Calculated properties

tetragonal CsLiCdSe2 (space group I-4m2) by HSE → calculated E_g^dir 2.639 eV
tetragonal Sr4GeSe5 (space group I4) by PET-OMAD-S (machine-learned potential) → bulk modulus K 43 GPa
trigonal WVSe3Te (space group P3m1) by HSE06+D3(BJ) → mean density of states in a window of roughly ±0.4 eV centred on E_F 0.106 states/eV per atom, spin polarisation near the Fermi level -28.16 %, largest local magnetic moment (spin contribution) 1.238 μB
fluorite calcium difluoride, +1% uniaxial strain along [110] by HISS → calculated E_g^dir 10.84 eV; vs experimental value: unstrained CaF2 (Fm-3m): smallest direct gap = 12.1 eV (far-UV reflectance)
monoclinic RbNaTl2BrCl3 (space group Pm) by r²SCAN → cell volume per atom 33 Å^3/atom
orthorhombic ZrCuAl (space group Imma) by EAM (force field) → cell volume per atom 16 Å^3/atom
rhombohedral Sc2Au2C (space group R-3m) by PET-OMat-S (machine-learned potential) → G_H 40.91 GPa, aggregate Young's modulus Y (VRH) 108.1 GPa, elastic stiffness coefficient c11 143.2 GPa, elastic stiffness coefficient c12 68.00 GPa, elastic stiffness coefficient c13 74.82 GPa, elastic stiffness coefficient c33 200.4 GPa
hexagonal Al2CN2O2 (space group P6_3/mmc) by HSE → calculated electronic band gap 4.2 eV
tetragonal Ba3GeSe5 (space group I4/mcm) by M06-2X → calculated electronic band gap 4.2 eV
TiS2 (space group P42/mnm), at 6 GPa by optB86b-vdW → mean density of states in a window of roughly ±0.2 eV centred on E_F 0.153 states/eV per atom
ZrTi2CuN (space group P4/mmm) by PBEsol+DMFT → largest persistent d-electron local moment in the paramagnet 0.229 μB, maximum instantaneous local moment of a d shell 1.601 μB, ratio of the quasiparticle effective mass to the band mass 1.254
rhombohedral H3OBr (space group R3m) by AFQMC → cohesive energy E_c 3.063 eV atom⁻¹
monoclinic BaTaNbO6 (space group Cm) by GGA-PBEsol → conduction-band effective mass 1.20 m₀
orthorhombic Zr6Ta3IrRh2 (space group Cmmm) by HSE → cell volume per atom 19 Å^3/atom
LuSc3S4F4 (space group I4mm), +2.25% biaxial strain in the (110) plane, other dimensions held by r²SCAN → frequency of the lowest Γ-point optical mode (negative values denote imaginary frequencies) 55.49 cm⁻¹
tetragonal Tl2SnTe (space group I-42d) by B1WC → cell volume per atom 37 Å^3/atom
Ti2NiAu (space group P4mm) by RPA@r2SCAN → formation enthalpy -0.4 eV atom⁻¹
monoclinic KAgZn3S4 (space group Cm) by GGA-PBEsol (remark: doubtful) → m_h* (harmonic average over directions) 0.728 m₀
Cu2HgPbTe4 (space group I-42m) by LDA → cell volume per atom 30 Å^3/atom
Rb2LiIrBr6 (space group P-3m1), +2.4% biaxial strain in the (11-20) plane, other dimensions held by r²SCAN → static dielectric constant ε_0 8
orthorhombic CaCdCu4O6 (space group Pmm2), +1.5% biaxial strain in the (100) plane by PET-OMAD-S (machine-learned potential) → cell volume per atom 12 Å^3/atom
Pt2Cu5Ni (space group I4/mmm), -2% biaxial strain in the (100) plane by r²SCAN (remark: doubtful: the average over energy may be far from the value at the Fermi level itself, and can even change the other way) → mean density of states in a window of roughly ±0.2 eV centred on E_F 0.679 states/eV per atom
hexagonal CuMgAs (space group P6_3mc) by r²SCAN → cell volume per atom 19 Å^3/atom; vs experimental value: CuMgAs (P4/nmm): volume = 16.31 Å³/atom (diffraction)
Cs6Te2SeS (space group P3) by GGA-PBEsol (remark: doubtful) → conduction-band effective mass 0.56 m₀
tetragonal silver zinc phosphate (AgZnPO4) (space group I-4), -0.8% biaxial strain in the (001) plane by PBEsol+U → cell volume per atom 14 Å^3/atom; vs experimental value: unstrained AgZnPO4 (P21/c): volume = 14.08 Å³/atom (296 K, diffraction)
inverse Heusler Fe2NiGa by GGA-PBEsol → cell volume per atom 11 Å^3/atom; vs experimental value: Fe2NiGa (Fm-3m): volume = 12.07 Å³/atom (diffraction)
trigonal GaAlBAs3 (space group P3m1) by GGA-PBEsol (remark: doubtful: two programs disagree under PBEsol) → c-axis component of the lattice thermal conductivity tensor at 300 K 20.38 W/m·K
monoclinic Bi3SbIn4O12 (space group Pm) by r²SCAN (remark: doubtful) → m_h* (harmonic average over directions) 3.004 m₀
rhombohedral Hg3ZnSe4 (space group R3m), -1% biaxial strain in the (11-20) plane by r2SCANh → calculated E_g^dir 0.213 eV, energy relative to the unstrained structure 1.524 meV atom⁻¹, ⟨σ_∥⟩ (tension positive) -0.869 GPa
rhombohedral TiV2MoS6 (space group R3) by PBEsol+SOC → calculated electronic band gap 0.0 eV
tetragonal FeCu4S4 (space group I-42m) by GGA-PBEsol → mean density of states in a window of roughly ±0.2 eV centred on E_F 0.340 states/eV per atom, spin polarisation near the Fermi level 87.39 %, G_H 35.42 GPa, aggregate Young's modulus Y (VRH) 94.50 GPa, elastic stiffness coefficient c11 134.4 GPa, elastic stiffness coefficient c12 72.36 GPa
rhombohedral In3Al2P2Sb3 (space group R3m), +3% biaxial strain in the (0001) plane by GGA-PBEsol → frequency of the lowest Γ-point optical mode (negative values denote imaginary frequencies) 29.71 cm⁻¹